Simulation summary

With DFT (PBEsol), we obtain for Mg2Hg2S3Se (Cmm2) a directional harmonic mean hole mass ⟨1/mh*⟩⁻¹ of 0.292 m₀, a Hill shear modulus of 15.76 GPa, an aggregate Young's modulus Y (VRH) of 43.20 GPa, a Hill-averaged Poisson ratio of 0.371 and a longitudinal sound velocity vl (polycrystalline) of 3.828 km/s. Calculations on Pb3SeTe2 (P-3m1, trigonal) with HSE06 hybrid DFT yield a calculated smallest direct gap of 1.043 eV. With r2SCAN meta-GGA, we obtain for an atomically thin sheet of InC12 a ⟨dNN⟩ of 1.588 Å and a lattice parameter along the a axis of 4.253 Å. Calculations on P4SO6 (P21/c, monoclinic) with r2SCAN+D3(BJ) yield an electron effective mass of 1.46 m₀. Calculations on Ca2MgO3 (Immm, orthorhombic) with DFT (PBEsol) yield a bulk modulus B of 124 GPa. Calculations on Ni5In3 (Cmmm) (+0.8% biaxial strain in the (010) plane) with SevenNet-l3i5 (machine-learned potential) yield an E(ε) − E(0) of 0.784 meV/atom and an average in-plane stress (σxx + σyy)/2 (tensile > 0) of 1.079 GPa. With PET-MAD-S 1.6 (machine-learned potential), we obtain for Fr2ZnCdAs2 (P-6m2, hexagonal) (+0.5% (0001) biaxial strain) an E(ε) − E(0) of 0.471 meV/atom and an average in-plane stress (σxx + σyy)/2 (tensile > 0) of 0.437 GPa. With DFT (PBEsol), we obtain for Mn2Pd4SiGe (Amm2, orthorhombic) (ferromagnetic) a lattice parameter along the a axis of 7.179 Å, a lattice constant b of 3.179 Å, a c-axis length of 10.13 Å, a D_calc of 9.135 g/cc and a ⟨dNN⟩ of 2.498 Å. With rev-vdW-DF2, we obtain for an atomically thin sheet of TiS2 (titanium disulphide) a mean in-plane stiffness (2D Young's modulus) of 53.06 N/m. With M05, we obtain for Cu2CdSiSe4 (I-42m) a calculated electronic band gap of 2.47 eV. With r2SCAN meta-GGA, we obtain for HfCuGe (P63/mmc, hexagonal) a cell volume per atom of 15.9 Å3/atom. Calculations on HfZrTi2As2 (Cmcm, orthorhombic) with DFT (PBEsol) yield an electronic DOS in a window of about ±0.4 eV centered on the Fermi energy of 0.581 states/eV per atom, a Hill shear modulus of 76.66 GPa, an aggregate Young's modulus Y (VRH) of 196.8 GPa, a maximum phonon frequency at Γ (simulation cell) of 356.9 cm^-1, a configurational energy (I4mm ordering taken as zero) of 0.030 meV/atom and a Hill-averaged Poisson ratio of 0.284. Calculations on C4H20B4Cl2N2O6 (P-1, triclinic) (uniaxial [010] strain of +1.6%) with GW (G0W0 from r2SCAN) yield a calculated smallest direct gap of 7.215 eV. With rVV10, we obtain for C18H10F6 (P-1, triclinic) (under 2 GPa) a calculated smallest direct gap of 1.032 eV. Calculations on GdMn2Si2 (I4/mmm, tetragonal) (+1.6% equibiaxial strain in (001), other strain components zero) with SevenNet-l3i5 (machine-learned potential) yield an E(ε) − E(0) of 7.291 meV/atom and an average in-plane stress (σxx + σyy)/2 (tensile > 0) of 4.422 GPa. Calculations on Ta2Nb2Ni5 (Immm, orthorhombic) with HSE06 hybrid DFT yield a formation enthalpy of -0.05 eV per atom. With SevenNet-0 (machine-learned potential), we obtain for ZnHfO3 (R3c, rhombohedral) a cell volume per atom of 11.8 Å3/atom. With r2SCAN meta-GGA, we obtain for alpha-CsPbI3 (Pm-3m) an electron effective mass of 0.18 m₀. Calculations on CsAlTe2 (C2/c, monoclinic) with DFT (PBEsol) yield a calculated electronic band gap of 1.97 eV. With r2SCAN meta-GGA, we obtain for Cu2CdGeSeS3 (P1, triclinic) (P1 ordered phase, 50% dissimilar pairs) an electron effective mass of 0.11 m₀. With DFT (PBEsol), we obtain for Mn4Ru3Al (Immm) (remark: doubtful) a magnetization M of 1.01 μB per atom. With DFT (PBEsol), we obtain for CdMnTe2 (Cm, monoclinic) an electron effective mass of 1.18 m₀. Calculations on Zr2NiGa (P4/mmm, tetragonal) with MACE-MPA-0 (machine-learned potential) yield a lowest zone-center optical phonon frequency (negative if imaginary) of 88.35 cm^-1. Calculations on CsKTi2O12I2 (C2, monoclinic) with HSE06 hybrid DFT yield a calculated smallest direct gap of 3.816 eV. Calculations on LaCe2In2 (Imm2) (-1.6% uniaxial strain along [100]) with r2SCAN meta-GGA yield a magnetization M of 0.38 μB per atom. Calculations on CO2 (carbon dioxide) (P42/mnm, tetragonal) (starting from the P41212 structure) with AFQMC yield a cohesive energy Ec of 5.695 eV per atom. Calculations on BaNiF6 (barium hexafluoronickelate(IV)) (R-3m, rhombohedral) (+3% (0001) biaxial strain) with HSE06 hybrid DFT yield a (0001) out-of-plane strain of -1.390 %. Calculations on Ti (titanium) (P6/mmm, hexagonal) (uniaxial [0001] strain of +0.5%) with HSE06 hybrid DFT yield a calculated electronic band gap of 0.00 eV. When unstrained Ti (P63/mmc) is measured, the band gap is 0 eV (a metal, no gap). With MACE-MPA-0 (machine-learned potential), we obtain for LaSnO2Br (Fmm2, orthorhombic) a cell volume per atom of 20.5 Å3/atom. With DFT (PBEsol), we obtain for Cs2PbF6 (Fm-3m, cubic) a bulk modulus B of 13 GPa. With HSE06 hybrid DFT, we obtain for Cu4PtAl5 (P4/mmm, tetragonal) a cell volume per atom of 13.6 Å3/atom. With rev-vdW-DF2, we obtain for Ta2WVTe8 (P3m1, trigonal) (-0.8% (0001) biaxial strain) (remark: doubtful) an electronic DOS in a window of about ±0.4 eV centered on the Fermi energy of 0.581 states/eV per atom and an E(ε) − E(0) of 1.459 meV/atom.